Calculated properties

formula, space group, system, experiment, theory, V/N [A^3/atom]
tetragonal InZn2Mg3, "P4/mmm, #123", -, -, MACE-MPA-0 (machine-learned potential), 19.8
CaCo2Si2, I4/mmm, +3% uniaxial strain along [110], -, BEEF-vdW, 15.3
cubic Si3As4, "Fd-3m, #227", -, -, PBEsol+D3(BJ), 19.1
monoclinic InSbS, "P2_1/m, #11", -, -, DFT (PBEsol), 26.5
orthorhombic ZnHg3CdTe5, "Imm2, #44", at 2 GPa, -, vdW-DF-cx+U, 32.0
NbTiGeSi3, C2, -, -, HISS, 14.4
rhombohedral ordered Ge0.5Si5.5C, "R3m, #160", -1.6% uniaxial strain along [0001], -, SevenNet-0 (machine-learned potential), 17.1
tetragonal B7N5P2, "I-4m2, #119", at 20 GPa, -, r2SCAN meta-GGA, 6.9
trigonal Al2GaP3, "P3m1, #156", -, -, AM05, 20.4
trigonal Ga2NAs, "P3m1, #156", +0.5% biaxial strain in the (0001) plane, -, rMS-RPBEl, 17.3
trigonal RhKO2, "P-3m1, #164", -, -, DFT (PBEsol), 12.7
rhombohedral Bi2Al5As2Sb, "R3m, #160", -, -, r2SCAN meta-GGA, 27.7
B20 AlPt, "P2_13, #198", +1.2% uniaxial strain along [111], -, TPSS, 14.7
orthorhombic MoC (molybdenum monocarbide), "Cmcm, #63", at 4 GPa, -, r²SCAN+SOC, 10.9
monoclinic Sn3S4Se2, "Cm, #8", -, -, r²SCAN+D3(BJ), 24.1
rhombohedral ordered Sn0.25Si0.75, "R3m, #160", +0.8% biaxial strain in the (0001) plane, -, GFN1-xTB (tight binding), 24.4
monoclinic BiLaBa2O6, "C2/m, #12", -1.5% uniaxial strain along [010], -, DFT (PBEsol), 16.6
tetragonal NiV2Si2, "P4/mbm, #127", -, -, r²SCAN+rVV10, 12.3
tetragonal PtCs2F4Cl2, "I4/mmm, #139", -, -, PET-MAD-S 1.6 (machine-learned potential), 22.9
rock-salt barium monotelluride, "Fm-3m, #225", -, volume 42.62 Å³/atom (diffraction), DFT (PBEsol), 42.0
Dy2ScInO, P4/mmm, -, -, HSEsol, 19.9
B2 CuPd, -, at 8 GPa, CuPd (Pm-3m) at ambient pressure: volume 13.34 Å³/atom (diffraction), SCAN, 12.7
monoclinic InAg5, "P2/m, #10", -, -, PET-OMAD-S (machine-learned potential), 17.3
trigonal AlGaNP, "P3m1, #156", +3% uniaxial strain along [0001], -, MACE-MPA-0+D3(BJ) (machine-learned potential), 15.5